[SevenNet-0 (machine-learned potential)] SrCaPt2Ga (space group Imm2): lowest zone-center optical phonon frequency (negative if imaginary) = 56.11 1/cm
[PET-MAD-S 1.6 (machine-learned potential)] NiAs-type titanium monoselenide (space group P6_3/mmc, No. 194), under biaxial strain of +2% in the (11-20) plane, other dimensions fixed: lowest zone-center optical phonon frequency (negative if imaginary) = 161.5 1/cm
[PBEsol] cubic Al4NbTi (space group F-43m, No. 216): lowest zone-center optical phonon frequency (negative if imaginary) = 109.5 1/cm
[GAM] hexagonal CdCaAsH (space group P6_3mc, No. 186): lowest zone-center optical phonon frequency (negative if imaginary) = 52.95 1/cm
[HISS] hexagonal Mg5Sr (space group P6/mmm, No. 191): lowest zone-center optical phonon frequency (negative if imaginary) = 68.80 1/cm
[r2SCAN] rhombohedral Be2Cd3Se2Te3 (space group R3m, No. 160): lowest zone-center optical phonon frequency (negative if imaginary) = 20.71 1/cm
[PET-OMat-S (machine-learned potential)] hexagonal CdPt3 (space group P-6m2, No. 187): lowest zone-center optical phonon frequency (negative if imaginary) = 42.71 1/cm
[PBEsol] rhombohedral Al7PAs4Sb2 (space group R3m, No. 160): lowest zone-center optical phonon frequency (negative if imaginary) = 33.72 1/cm
[rVV10] orthorhombic YTeBr (space group Pmmn, No. 59): lowest zone-center optical phonon frequency (negative if imaginary) = 46.56 1/cm
[r2SCAN+D3(BJ)] 3R-WS2 (space group R3m), -0.5% uniaxial strain along [11-20]: lowest zone-center optical phonon frequency (negative if imaginary) = 299.8 1/cm, orientation-averaged phonon thermal conductivity at 300 K = 131.7 W m⁻¹ K⁻¹, in-plane (⊥ c) lattice thermal conductivity at 300 K = 195.8 W m⁻¹ K⁻¹, lattice thermal conductivity κL along c at 300 K = 3.449 W m⁻¹ K⁻¹, average κL at 300 K (isotopically pure) = 180.4 W m⁻¹ K⁻¹; vs observed: unstrained WS2 (P63/mmc): thermal conductivity = 53 W/(m K) (bilayer), thermal conductivity = 124 W/(m K) (in the basal plane, 295 K), thermal conductivity = 2.9 W/(m K) (along c, 295 K, frequency-domain thermoreflectance)
[rVV10] rhombohedral GeBiTe3 (space group R-3, No. 148), +4.5% [1-100] uniaxial strain, lateral dimensions fixed: lowest zone-center optical phonon frequency (negative if imaginary) = 27.72 1/cm
[MACE-MPA-0 (machine-learned potential)] cubic AlPtRhMn (space group F-43m, No. 216), with the lattice vectors of MnCoPtAl: lowest zone-center optical phonon frequency (negative if imaginary) = 165.4 1/cm
[PBEsol] SnC2N4 (space group Pn-3m): lowest zone-center optical phonon frequency (negative if imaginary) = -140.2 1/cm, ⟨ε∞⟩ = 2.312, long-wavelength index of refraction (isotropic average) = 1.521, birefringence Δn (ne − no) = 0.000
[r2SCAN] hexagonal CuGdO2 (space group P6_3/mmc, No. 194): lowest zone-center optical phonon frequency (negative if imaginary) = 29.01 1/cm
[SevenNet-l3i5 (machine-learned potential)] tetragonal platinum(II) sulfide (space group P4_2/m, No. 84): lowest zone-center optical phonon frequency (negative if imaginary) = 70.26 1/cm
[r2SCAN] trigonal SnSbAsO6 (space group P312, No. 149): lowest zone-center optical phonon frequency (negative if imaginary) = 46.42 1/cm